First-principles data

formula	space group	system	experimental value	functional	remark	result
CsKAu₂Cl₈	#5	1 + 1 superlattice	-	AM05	doubtful: it includes the strain energy of another functional's geometry	formation energy -0.96 eV per atom
Mo₃MnInSnC₂	#156	2 + 2 superlattice	-	PET-OMat-S (machine-learned potential)	-	volume 14.3 Å³ per atom
Zr₃Ti₃CN₂	#157	1 + 1 superlattice	-	PBEsol	-	density of states within about 0.4 eV of the Fermi level 0.847 states/eV per atom; spin polarisation near the Fermi level -0.98 %; highest zone-centre vibration of the computed cell 610.3 cm⁻¹; largest spin moment on one atom 0.056 μB
TiMgGa	#194	-	-	PBEsol	-	formation energy -0.20 eV per atom
NbVRu3Ge2	R3m	1 + 1 superlattice	-	r²SCAN	doubtful: the cells may differ in a second way, such as a distortion that only some of them made, so their differences needn't come from the stated change	mean distance from V to its 11 nearest neighbours 2.729 Å; mean distance from Nb to its 11 nearest neighbours 2.795 Å
cubic perovskite yttrium monoaluminate	-	-	-	evGW0@r2SCAN	-	theoretical band gap 4.86 eV
CeCoSiH	P4/nmm	-	-	r²SCAN	-	formation energy -0.69 eV per atom
Nb₄PdIn	#65	-	-	BEEF-vdW	doubtful: it includes the strain energy of another functional's geometry	formation energy -0.16 eV per atom
MgCdS₂	#122	-	-	HSE06	-	volume 24.0 Å³ per atom
Ta4MoWFe2	P4/mmm	1 + 1 superlattice	-	LDA	-	formation energy -0.16 eV per atom
La2Rh4Si4ON	P4/nmm	2 + 2 superlattice	-	SevenNet-l3i5 (machine-learned potential)	-	volume 16.5 Å³ per atom
Pb₃SnTe₄	#12	-	-	SevenNet-0 (machine-learned potential)	-	volume 34.8 Å³ per atom
TaNbZn₄Tl₂	#123	1 + 1 superlattice	-	r²SCAN	-	theoretical band gap 0.00 eV
NbMoIr₂Co₄	#5	2 + 2 superlattice	-	BEEF-vdW	doubtful	volume 13.1 Å³ per atom
CdZn₅Se₆	#146	-	-	PET-OMAD-S (machine-learned potential)	-	volume 23.3 Å³ per atom
L12 TiCo₃	-	-	-	PBEsol	-	formation energy -0.29 eV per atom
MgPb₂SnS₄	#12	-	-	PBEsol	-	volume 23.2 Å³ per atom
D023 TiAl3	I4/mmm	-	-	LDA	-	volume 14.9 Å³ per atom
NaLiTa2O6	R3	1 + 1 superlattice	-	PBEsol	-	mean electron effective mass 0.88 electron masses
Cu₂GeTeSe₂	#36	-	-	rSCAN	-	formation energy -0.22 eV per atom
Pd₂Al	#140	-	-	vdW-DF-C09	-	density of states within about 0.4 eV of the Fermi level 0.366 states/eV per atom
AlB2-type HfB2	P6/mmm	-	volume = 9.90 Å³/atom (diffraction)	TM	-	volume 9.7 Å³ per atom
Nb₂WAl	#123	-	-	RPA@r2SCAN	-	formation energy -0.12 eV per atom
CaMgGeSiN₄	#1	2 + 2 superlattice	-	optPBE-vdW	-	hole mass (harmonic mean over directions) 1.499 m_e